Simulation summary

crystal, symmetry, experiment, theory, V/N [A^3/atom]
TlBF4, C2/c, TlBF4 (Pnma): volume 16.17 Å³/atom (diffraction), r2SCAN+rVV10, 14.3